Computed values

With r2SCAN, we obtain for a Pd2Ni2AgIn5(11-20) slab in P3m1, No. 156 (4.4-Å-thick slab) a ⟨dNN⟩ of 2.653 Å, a film thickness measured between the outermost atomic centers of 2.862 Å and a minimum interatomic distance of 2.621 Å.

With PBEsol, we obtain for RuNi2Pt2Pd in I-4m2, No. 119 an E_form of -0.01 eV atom⁻¹.

Calculations on the (110) surface of HgGeSb2 in I-42d (11.2 Å film) with GAM yield a surface energy γ of 0.29 J/m2.

With PBEsol, we obtain for neutral Ni on the Ir site (next to 12 Ir) in Ir3Ni in P4/mmm, No. 123 (periodic cell with 32 atoms) a DOS within ~0.4 eV of EF of 1.214 states/eV per atom.

Calculations on an Y3Ge2Si2(001) slab in C2/m, No. 12 (6.7-Å-thick slab) with LDA (remark: doubtful: it includes the strain energy of another functional's geometry) yield a surface energy γ of 1.29 J/m2.

With TM, we obtain for a sheet of TaGaOCl4 in C2 (1 layer) a calculated minimum direct band gap of 2.421 eV.

With PBEsol, we obtain for a slab cut parallel to the (100) plane of La2NBi (ca. 7 Å thick, outermost lanthanum exchanged for yttrium) a work function φ of 3.13 eV.

Calculations on W2Ru2Cu3Ni in Fmmm, No. 69 with GAM yield a volume per atom of 13.3 A^3/atom.

With r2SCAN, we obtain for CdTe in Pnma a calculated band-gap energy of 1.01 eV. Experimentally, CdTe (F-43m) has a band gap of 1.51 eV (single crystal, 300 K, optical absorption).

With rev-vdW-DF2, we obtain for a NbRh2Al3(110) slab in P4/mmm, No. 123 (10.4-Å-thick slab) a DOS within ~0.2 eV of EF of 0.604 states/eV per atom.

Calculations on the (10-10) surface of Mo3Co3Al2 in R32 (4.0 Å film) with SOGGA yield a calculated band-gap energy of 0.00 eV.

Calculations on ScIBr in P21/m, No. 11 with r2SCAN+D3(BJ) yield a mean layer spacing of 6.894 Å.

Calculations on neutral S on the Ti site in TiCu3S4 in I-42m, No. 121 (periodic cell with 32 atoms) with HSE06 yield a DOS within ~0.4 eV of EF of 0.454 states/eV per atom.

Calculations on B1 titanium(II) oxide with WC yield a DOS within ~0.4 eV of EF of 0.674 states/eV per atom.

With r2SCAN+SOC, we obtain for neutral interstitial S in Sc6ZrS8 in Fm-3m, No. 225 (periodic cell with 30 atoms) a DOS within ~0.4 eV of EF of 0.433 states/eV per atom.

Calculations on an In5N2As2Sb(010) slab in Cm, No. 8 (6.0-Å-thick slab) with HSE06 yield a calculated band-gap energy of 1.26 eV.

With HISS+SOC, we obtain for an YRuO4(001) slab in P21/c, No. 14 (7.2-Å-thick slab) (remark: doubtful: it includes the strain energy of another functional's geometry) a surface energy γ of 1.21 J/m2.

With rVV10, we obtain for a freestanding sheet of TeSe2 in R-3m, No. 166 (N = 2 layers) (remark: doubtful: the reference from which the result counts may be unsound) a conduction band minimum below the vacuum level of 5.49 eV.

Calculations on a slab cut parallel to the (100) plane of Ba2SrS3 (parent-cubic {110} orientation, thickness of about 11 Å, with replacement of the outermost barium by radium) with PBEsol yield a ⟨dNN⟩ of 2.992 Å, a thickness d from the bottommost to the topmost atom of 8.859 Å and a nearest-neighbour separation between a substitutional atom and the host film of 3.090 Å.

With r2SCAN, we obtain for a P dopant on a Se site (next to 1 Hf and 2 Ti) in a sheet of HfTi2VSe8 (1-in-16 replacement) an a-axis lattice constant of 6.166 Å, a cell parameter along the b axis of 7.142 Å, a thickness d from the bottommost to the topmost atom of 3.128 Å, a ⟨dNN⟩ (dopant site, 3-fold coordination) of 2.450 Å and a change in the in-plane area per atom of -0.792 %.

With MS1, we obtain for MoRu6 in C2/m a calculated band-gap energy of 0.00 eV.

With HISS+SOC, we obtain for FrCuO in Cmcm, No. 63 a conduction-band effective mass of 0.76 m_e.

With LDA, we obtain for Zr2N2Se in P63/mmc, No. 194 a calculated band-gap energy of 0.25 eV.

With WC, we obtain for a neutral F vacancy in CaH2F4 in Fddd (28-atom cell) a total magnetization of the cell of 1 Bohr magnetons and a largest single-site spin moment (m_max) of 0.776 Bohr magnetons.